Simulation summary

formula & symmetry & case & method & atomic volume [Å^3/atom] & expt. \\
\hline
orthorhombic NbPO$_{5}$ & - & +2% uniaxial strain along [100] & PET-OMat-S+D3(BJ) (machine-learned potential) & 15.1 & unstrained NbPO5 (Pnma): volume 14.25 Å³/atom (diffraction) \\
HfRu3AlN3 & P-6m2 & - & optB88-vdW & 12.1 & - \\
Zr3Si3N8 & Pm & - & MACE-MPA-0 (machine-learned potential) & 13.5 & - \\
Bi$_{2}$MnCa & P4/nmm, #129 & +1.2% biaxial strain in the (100) plane & MACE-MPA-0 (machine-learned potential) & 28.5 & unstrained Bi2MnCa (P4/nmm): volume 28.05 Å³/atom (diffraction) \\
W$_{2}$C & P$\bar{3}$1m, #162 & +2.4% biaxial strain in the (10-10) plane & PET-OMat-S (machine-learned potential) & 13.0 & - \\
SnSiO$_{4}$ & C222$_{1}$, #20 & -1% biaxial strain in the (001) plane & MACE-MPA-0 (machine-learned potential) & 17.7 & - \\
SiSn & Pmma, #51 & - & DFT-PBEsol & 26.7 & - \\
Co$_{4}$CdMgO$_{8}$ & F$\bar{4}$3m, #216 & -1.5% biaxial strain in the (110) plane & DFT-PBE & 10.1 & - \\
KScSn2O6 & Amm2 & - & DFT-r2SCAN & 13.3 & - \\
hexagonal WSi$_{2}$ & - & - & DFT-PBE & 13.6 & WSi2 (I4/mmm): volume 13.48 Å³/atom (diffraction) \\
quartz (SiO$_{2}$) & P3$_{2}$21, #154 & +1.2% uniaxial strain along [0001] & Tersoff (force field) & 13.8 & unstrained SiO2 (P3121): volume 12.56 Å³/atom (diffraction) \\
Mo2SSe3 & P-6m2 & +0.75% biaxial strain in the (0001) plane & PBE+D3(BJ) & 19.3 & - \\
NdLaH$_{6}$ & R$\bar{3}$m, #166 & -3% uniaxial strain along [11-20] & PET-OMat-S (machine-learned potential) & 10.3 & - \\
Zn$_{2}$Cd$_{3}$MgO$_{6}$ & P3m1, #156 & - & DFT-PBE & 14.6 & - \\
TiSi2O6 & C222 & - & optB88-vdW & 15.9 & - \\
V$_{2}$MnCrO$_{8}$ & C2/m, #12 & +0.5% biaxial strain in the (001) plane & DFT (LDA) & 11.1 & - \\